First-principles data

- Ga3P2As (P3m1, #156): PBEsol cell parameter a 3.898 Å, lattice constant c 9.535 Å
- HfSiS (P4/nmm, #129), under -1% of biaxial strain in the (001) plane: PBEsol cell parameter a 3.468 Å, lattice constant c 8.002 Å [lab value: unstrained HfSiS (P4/nmm): a = 3.52, c = 8 Å (diffraction)]
- SnCuAg2 (Pmm2, #25): PBE cell parameter a 4.718 Å, unit-cell parameter b 5.988 Å, lattice constant c 5.074 Å
- ordered Cd0.5Zn0.5WO4 (P2, #3), vanadium dopant on a W site (6-fold site), 1 in 4: PBEsol cell parameter a 4.781 Å, unit-cell parameter b 5.802 Å, lattice constant c 4.992 Å, average nearest-neighbor distance at the 6-coordinate dopant site 1.908 Å, atomic volume change ΔΩ/Ω_0 -2.118 %
- PbSn2Si (Pmm2, #25), In_Sn (next to 2 Pb and 2 Sn), 6.25% In: PBE cell parameter a 4.482 Å, unit-cell parameter b 4.577 Å, lattice constant c 6.576 Å, average nearest-neighbor distance at the 4-coordinate dopant site 2.865 Å, atomic volume change ΔΩ/Ω_0 -0.247 %
- ordered Ge0.25Si0.75O2 (Cmmm, #65): r2SCAN cell parameter a 5.968 Å, unit-cell parameter b 6.015 Å, lattice constant c 5.453 Å
- TaPbSe2 (P-6m2): LDA cell parameter a 3.389 Å, lattice constant c 9.263 Å, mass density 9.842 g/cc, mean distance to the closest neighbouring atom 2.665 Å, shortest interatomic distance d_min 2.559 Å [lab value: a = 3.45, c = 9.35 Å (alpha phase, hexagonal, X-ray diffraction)]
- AlAg (P-6m2, #187): PBE cell parameter a 2.965 Å, lattice constant c 4.441 Å, mass density 6.623 g/cc, mean distance to the closest neighbouring atom 2.804 Å, shortest interatomic distance d_min 2.804 Å
- WSeTe (P63mc, #186): PBE+D3(BJ) cell parameter a 3.387 Å, lattice constant c 13.24 Å
- BeSO4 (I-4, #82): PBEsol cell parameter a 4.529 Å, lattice constant c 6.931 Å [lab value: a = 4.49, c = 6.9 Å (diffraction)]
- Ag3Cu3Sn2 (Pmm2): PBE cell parameter a 4.561 Å, unit-cell parameter b 5.930 Å, lattice constant c 5.075 Å
- Zn3Be2Se2Te3 (Cm, #8): PBE cell parameter a 7.108 Å, unit-cell parameter b 4.104 Å, lattice constant c 16.93 Å
- wurtzite AlP, Se_P, 1 in 18: PBEsol cell parameter a 3.885 Å, lattice constant c 6.300 Å, average nearest-neighbor distance at the 4-coordinate dopant site 2.516 Å, atomic volume change ΔΩ/Ω_0 0.536 %
- InGaAs2 (Amm2), Hg substituting for Ga (site 1 of 2), 1 in 8: PBE cell parameter a 4.219 Å, unit-cell parameter b 16.93 Å, lattice constant c 12.05 Å, average nearest-neighbor distance at the 4-coordinate dopant site 2.644 Å, atomic volume change ΔΩ/Ω_0 1.257 %
- Nb3Ti7Si6 (P-62m, #189), Hf_Ti (15-fold site), 1 in 14: r2SCAN cell parameter a 7.481 Å, lattice constant c 5.113 Å, average nearest-neighbor distance at the 15-coordinate dopant site 3.047 Å, atomic volume change ΔΩ/Ω_0 0.776 %
- Pd3Co4 (C2/m, #12), Cu_Pd (site 2 of 2), 16.7% Cu: PBEsol cell parameter a 11.05 Å, unit-cell parameter b 2.601 Å, lattice constant c 6.322 Å, average nearest-neighbor distance at the 12-coordinate dopant site 2.614 Å, atomic volume change ΔΩ/Ω_0 -1.910 %